* Cd2 Se1 Sn2 Te3 (No. 160): r2SCAN meta-GGA (remark: without LO-TO splitting) maximum zone-center phonon frequency (no LO-TO splitting) 141 cm⁻¹
* rock-salt MgSe, +1.8% shear strain between [110] and [001]: DFT (PBEsol) (remark: without LO-TO splitting) maximum zone-center phonon frequency (no LO-TO splitting) 191 cm⁻¹
* Ag1 Bi1 Se1 (No. 62): r2SCAN meta-GGA (remark: without LO-TO splitting) maximum zone-center phonon frequency (no LO-TO splitting) 194 cm⁻¹
* Co2 Cu1 Mg3 (No. 65): r2SCAN meta-GGA (remark: without LO-TO splitting) maximum zone-center phonon frequency (no LO-TO splitting) 339 cm⁻¹
* Ba3 Lu2 O7 (No. 139), at 3 GPa: DFT (PBEsol) (remark: without LO-TO splitting) maximum zone-center phonon frequency (no LO-TO splitting) 569 cm⁻¹
* Ir3WO8 (Immm): DFT (PBEsol) (remark: without LO-TO splitting) maximum zone-center phonon frequency (no LO-TO splitting) 775 cm⁻¹
* Ga1 Ti3 Zn2 (No. 123): HSE06 hybrid DFT (remark: without LO-TO splitting) maximum zone-center phonon frequency (no LO-TO splitting) 251 cm⁻¹
* Ag3SiF7 (Cm), +1.5% biaxial strain in the (100) plane: DFT (PBEsol) (remark: without LO-TO splitting) maximum zone-center phonon frequency (no LO-TO splitting) 691 cm⁻¹
* SrUO4 (R-3m): r2SCAN meta-GGA (remark: without LO-TO splitting) maximum zone-center phonon frequency (no LO-TO splitting) 688 cm⁻¹
* C1 Ga2 Hf6 (No. 123): DFT (PBEsol) (remark: without LO-TO splitting) maximum zone-center phonon frequency (no LO-TO splitting) 640 cm⁻¹
* FrCs3I4 (Cmmm), on the lattice of FrCs3Br4: HSEsol (remark: without LO-TO splitting) maximum zone-center phonon frequency (no LO-TO splitting) 99 cm⁻¹
* Cd2SeTe (I-42d): r2SCAN meta-GGA (remark: without LO-TO splitting) maximum zone-center phonon frequency (no LO-TO splitting) 179 cm⁻¹
* Al1 Pt3 (No. 225), on the lattice of Cu3Al: DFT (PBEsol) (remark: without LO-TO splitting) maximum zone-center phonon frequency (no LO-TO splitting) 360 cm⁻¹
* Bi4As2Se3 (P-3m1), -3% uniaxial strain along [1-100]: r²SCAN+D3(BJ) (remark: without LO-TO splitting) maximum zone-center phonon frequency (no LO-TO splitting) 184 cm⁻¹
* Cu1 S1 Sb1 Si1 (No. 160): DFT (PBEsol) (remark: without LO-TO splitting) maximum zone-center phonon frequency (no LO-TO splitting) 529 cm⁻¹
* Cu2 K1 Na1 Se2 (No. 164), -1% biaxial strain in the (0001) plane: DFT (PBEsol) (remark: without LO-TO splitting) maximum zone-center phonon frequency (no LO-TO splitting) 223 cm⁻¹
* Cu1 In1 Sn1 (No. 129): DFT (PBEsol) (remark: without LO-TO splitting) maximum zone-center phonon frequency (no LO-TO splitting) 169 cm⁻¹
* Au1 P1 S2 (No. 6): SevenNet-l3i5+D3(BJ) (machine-learned potential) (remark: doubtful: it relaxed to a cell whose proportions differ from the given one's by over 8%; without LO-TO splitting) maximum zone-center phonon frequency (no LO-TO splitting) 557 cm⁻¹
* O3 Pd1 Te1 (No. 11), +1% biaxial strain in the (001) plane: r²SCAN+rVV10 (remark: without LO-TO splitting) maximum zone-center phonon frequency (no LO-TO splitting) 705 cm⁻¹
* Mo2 W1 (No. 227): r2SCAN meta-GGA (remark: without LO-TO splitting) maximum zone-center phonon frequency (no LO-TO splitting) 389 cm⁻¹
* HgTe (F-43m), -4.5% biaxial strain in the (001) plane, other dimensions held: DFT (PBEsol) (remark: without LO-TO splitting) maximum zone-center phonon frequency (no LO-TO splitting) 139 cm⁻¹; vs experiment: HgTe (zinc blende, F-43m): highest zone-centre phonon 116 cm⁻¹ (film, 1.5 K, resonant Raman scattering)
* Cs3LaSc2S6 (Cm): DFT (PBEsol) (remark: without LO-TO splitting) maximum zone-center phonon frequency (no LO-TO splitting) 285 cm⁻¹
* S2 Sb2 Se1 (No. 166), at 1.5 GPa: rVV10 (remark: without LO-TO splitting) maximum zone-center phonon frequency (no LO-TO splitting) 266 cm⁻¹
* Ca3 F3 N1 (No. 221): DFT (PBEsol) (remark: without LO-TO splitting) maximum zone-center phonon frequency (no LO-TO splitting) 367 cm⁻¹